Computed values

monoclinic Zn2PbSn intermetallic (Pm, No. 6) / MACE-MPA-0 (machine-learned potential) (remark: doubtful; without LO-TO splitting) / top zone-centre optical mode 132 cm^-1
monoclinic ZrS3 (zirconium trisulphide) (P21/m, No. 11), -1% biaxial strain in the (001) plane / r2SCAN+D3(BJ) (remark: without LO-TO splitting) / top zone-centre optical mode 539 cm^-1; vs lab value: unstrained ZrS3 (P21/m): highest zone-centre phonon 530 cm⁻¹ (Raman)
orthorhombic InGaPSb (Pmm2, No. 25), -2.4% biaxial strain in the (100) plane / DFT (PBE) (remark: without LO-TO splitting) / top zone-centre optical mode 300 cm^-1
trigonal Mg3S2Te (P3m1, No. 156) / DFT (PBE) (remark: without LO-TO splitting) / top zone-centre optical mode 362 cm^-1
monoclinic Hf2SiN4 (Cc, No. 9) / SevenNet-0 (machine-learned potential) (remark: without LO-TO splitting) / top zone-centre optical mode 851 cm^-1
CuAu-I GaAlAs2, +1% biaxial strain in the (001) plane / GFN1-xTB (tight binding) (remark: without LO-TO splitting) / top zone-centre optical mode 322 cm^-1
YI3, sheet, on the lattice of SbI3 / DFT (PBE) (remark: without LO-TO splitting) / top zone-centre optical mode 200 cm^-1
cubic Mg4SnSiO8 (F-43m, No. 216) / DFT (PBEsol) (remark: without LO-TO splitting) / top zone-centre optical mode 777 cm^-1
orthorhombic HgCdSSe (Pmm2, No. 25) / Stillinger-Weber (force field) (remark: without LO-TO splitting) / top zone-centre optical mode 354 cm^-1
cubic perovskite yttrium monoaluminate, at 5 GPa / DFT (PBE) (remark: without LO-TO splitting) / top zone-centre optical mode 793 cm^-1
MgZn (P-6m2), +0.75% biaxial strain in the (0001) plane / PET-MAD-S 1.6 (machine-learned potential) (remark: without LO-TO splitting) / top zone-centre optical mode 258 cm^-1
orthorhombic TaNb3O8 (tantalum niobium oxide) (Pmmm, No. 47) / SevenNet-0 (machine-learned potential) (remark: without LO-TO splitting) / top zone-centre optical mode 609 cm^-1
HfSSe (P3m1), +2% biaxial strain in the (0001) plane / PBE+D3(BJ) (remark: without LO-TO splitting) / top zone-centre optical mode 291 cm^-1
B1 yttrium monoselenide, -2% biaxial strain in the (001) plane / DFT (PBEsol) (remark: without LO-TO splitting) / top zone-centre optical mode 240 cm^-1
cubic CsAu (caesium auride) (Pm-3m, No. 221), -0.75% uniaxial strain along [111] / DFT-LDA (remark: without LO-TO splitting) / top zone-centre optical mode 71 cm^-1
tetragonal Mg2ZnAs2 (magnesium zinc arsenide) (I4/mmm, No. 139) / DFT (PBEsol) (remark: without LO-TO splitting) / top zone-centre optical mode 327 cm^-1